First-principles data

According to DFT (r2SCAN), LuPaO4 (Pmmn) has a calculated band gap of 3.1 eV.
At the r²SCAN+rVV10 level, Zn₃In₂S₆ (P3m1, No. 156) shows a calculated band gap of 0.3 eV. In experiments on it, the band gap is 2.74 eV (powder, diffuse reflectance).
According to DD-r²SCANH, LiBC₂O₄F₂ (Cmcm, No. 63) has a calculated band gap of 8.9 eV.
According to DFT (r2SCAN), Rb₃GdO₃ (Cmcm, No. 63) has a calculated band gap of 2.6 eV.
According to GW (G0W0 from r²SCAN), LuHfNbO₆ (P312, No. 149) has a calculated band gap of 5.5 eV.
According to hybrid DFT (HSE06), Cs3Sn2I2Cl5 (I4/mmm) has a calculated band gap of 1.9 eV.
At the HSEsol level, SrH2 (R-3m) shows a calculated band gap of 1.4 eV.
At the r²SCAN+U level, NaCoF3 (Pnma) shows a calculated band gap of 3.9 eV.
According to hybrid DFT (HSE06), SrTaF₇ (P2₁/m, No. 11) has a calculated band gap of 7.9 eV.
At the hybrid DFT (HSE06) level, KNaPdH₂ (P4/nmm, No. 129) shows a calculated band gap of 0.8 eV.
At the hybrid DFT (HSE06) level, ordered Cs₀.₅K₀.₅AuS₂ (P4/mbm, No. 127) shows a calculated band gap of 2.1 eV.
According to r²SCAN+U, Na₃Ni₂RuO₆ (C2/m, No. 12) has a calculated band gap of 0.9 eV.
At the hybrid DFT (HSE06) level, CaGeF6 (Fm-3m) shows a calculated band gap of 8.8 eV.
According to DFT (r2SCAN), double perovskite Pb₂MgTeO₆ (R-3, No. 148) has a calculated band gap of 3.3 eV.
At the DFT (r2SCAN) level, Be₄Cl₃F₅ (P1, No. 1) shows a calculated band gap of 7.2 eV.
According to r²SCAN+rVV10, Rb(HF)F·H₂O (Cc, No. 9) has a calculated band gap of 6.5 eV.
According to DFT (r2SCAN), Ba₃Fe₈Ge₃As₅ (Amm2, No. 38) has a calculated band gap of 0.0 eV.
At the DD-r²SCANH with spin-orbit coupling level, SbSBr (Pnma) shows a calculated band gap of 2.6 eV. Experiment gives it an optical gap of 2.2 eV (approximate, light absorption).
At the hybrid DFT (HSE06) level, LiLuSn₂N₄ (P2/m, No. 10) shows a calculated band gap of 2.8 eV.
At the DFT-PBE level, LaTiO3Se (C2/m) shows a calculated band gap of 0.4 eV.
At the HSEsol level, CuZnBS₃ (Cc, No. 9) shows a calculated band gap of 2.8 eV.
At the G0W0 with spin-orbit coupling level, Li₃AlS₃ (C2, No. 5) shows a calculated band gap of 5.8 eV.
At the hybrid DFT (HSE06) level, TlLaCd₂S₄ (R-3m, No. 166) shows a calculated band gap of 1.9 eV.
At the DD-r²SCANH level, magnesium metasilicate (Cc, No. 9) shows a calculated band gap of 8.9 eV. Measurements on MgSiO3 (enstatite, Pbca) find a band gap of 8.8 eV (300 K, normal-incidence specular reflectance).